At the EAM (force field) level, Ti4FeCo3 in Im-3m shows a volume of 14 Å3/atom.

At the PET-OMAD-S (machine-learned potential) level, ordered Sn0.25Si0.25Ge0.5 in I-42d shows a volume of 25 Å3/atom.

According to MACE-MPA-0 (machine-learned potential), In1 K1 Te2 in I4/mcm has a volume of 37 Å3/atom. As measured, it has a volume of 33.53 Å³/atom (diffraction).

At the SevenNet-l3i5 (machine-learned potential) level, CsCl-type TiCo shows a volume of 13 Å3/atom.